Computed values

| compound | space group | case | theory | result | experiment |
|---|---|---|---|---|---|
| Sn2TeS | P4/mmm | on the lattice of Pb2TeS | PET-OMat-S (machine-learned potential) | elastic constant C44 11.29 GPa; Poisson's ratio (Hill average) 0.224; longitudinal speed of sound in a polycrystal 3.184 km/s; transverse speed of sound in a polycrystal 1.898 km/s; elastic Debye temperature 198.0 K | - |
| Cd2SeTe | P-4m2 | - | PET-OMat-S (machine-learned potential) | elastic constant C44 19.71 GPa; Poisson's ratio (Hill average) 0.340; longitudinal speed of sound in a polycrystal 3.285 km/s; transverse speed of sound in a polycrystal 1.618 km/s; elastic Debye temperature 168.5 K | - |
| trigonal NbYBe2Si2 | P-3m1, No. 164 | - | MACE-MPA-0 (machine-learned potential) | elastic constant C44 135.4 GPa | - |
| tetragonal ZnHg4S5 | I-4m2, No. 119 | - | Stillinger-Weber (force field) | elastic constant C44 21.62 GPa | - |
| tetragonal CuAsTe2 | P-4m2, No. 115 | - | PET-OMat-S (machine-learned potential) | elastic constant C44 2.04 GPa; Poisson's ratio (Hill average) 0.417 | - |
| hexagonal VTaCN | P-6, No. 174 | - | PET-OMat-S (machine-learned potential) | elastic constant C44 138.0 GPa; Poisson's ratio (Hill average) 0.296; longitudinal speed of sound in a polycrystal 6.746 km/s; transverse speed of sound in a polycrystal 3.632 km/s; elastic Debye temperature 546.8 K | - |
| tetragonal Pb3Si2C | I-4m2, No. 119 | - | SevenNet-l3i5 (machine-learned potential) | elastic constant C44 19.89 GPa; Poisson's ratio (Hill average) 0.373; longitudinal speed of sound in a polycrystal 3.482 km/s; transverse speed of sound in a polycrystal 1.566 km/s; elastic Debye temperature 174.7 K | - |
| tetragonal LaCeSb2Te2 | P4mm, No. 99 | - | PET-OMat-S (machine-learned potential) | elastic constant C44 27.57 GPa | - |
| rock-salt ZrN | Fm-3m | - | PBEsol | elastic constant C44 124.0 GPa | C44 = 138 GPa (295 K, neutron scattering) |
| rhombohedral PtZnP2 | R3m, No. 160 | - | PET-OMat-S (machine-learned potential) | elastic constant C44 4.92 GPa; Poisson's ratio (Hill average) 0.448; longitudinal speed of sound in a polycrystal 3.861 km/s; transverse speed of sound in a polycrystal 1.186 km/s; elastic Debye temperature 148.9 K | - |
| rhombohedral In2TeSe | R3m, No. 160 | - | rVV10 | elastic constant C44 10.02 GPa; Poisson's ratio (Hill average) 0.281 | - |
| tetragonal ZnSn4Te5 | I4/mmm, No. 139 | - | PET-OMAD-S (machine-learned potential) | elastic constant C44 9.94 GPa; Poisson's ratio (Hill average) 0.298; longitudinal speed of sound in a polycrystal 3.298 km/s; transverse speed of sound in a polycrystal 1.768 km/s; elastic Debye temperature 190.6 K | - |